[r²SCAN] LuRuIn₅ (space group P4/mmm, no. 123): V/N = 22 Å³ per atom
[GGA-PBEsol] CsRbV₂N₄ (space group F-43m, no. 216) (remark: doubtful): static k value = 54
[r²SCAN] VRh (space group Cmmm, no. 65), -0.8% [001] uniaxial strain: V/N = 13 Å³ per atom; vs experiment: unstrained VRh (P4/mmm): volume = 13.58 Å³/atom (diffraction)
[GGA-PBEsol] CdBe₂S₂Se (space group Imm2, no. 44), -1.6% [100] uniaxial strain: static k value = 9